Calculated properties

[evGW0@r2SCAN] SrTiN2 (space group R-3m), on the lattice of SrHfN2: theoretical electronic band gap = 0.62 eV [measured: unstrained SrTiN2 (P4/nmm): band gap = 1.63 eV (polycrystal, optical absorption edge)]
[mTASK] BaLaH5 (space group C2/c, monoclinic): electron effective mass = 1.54 m_0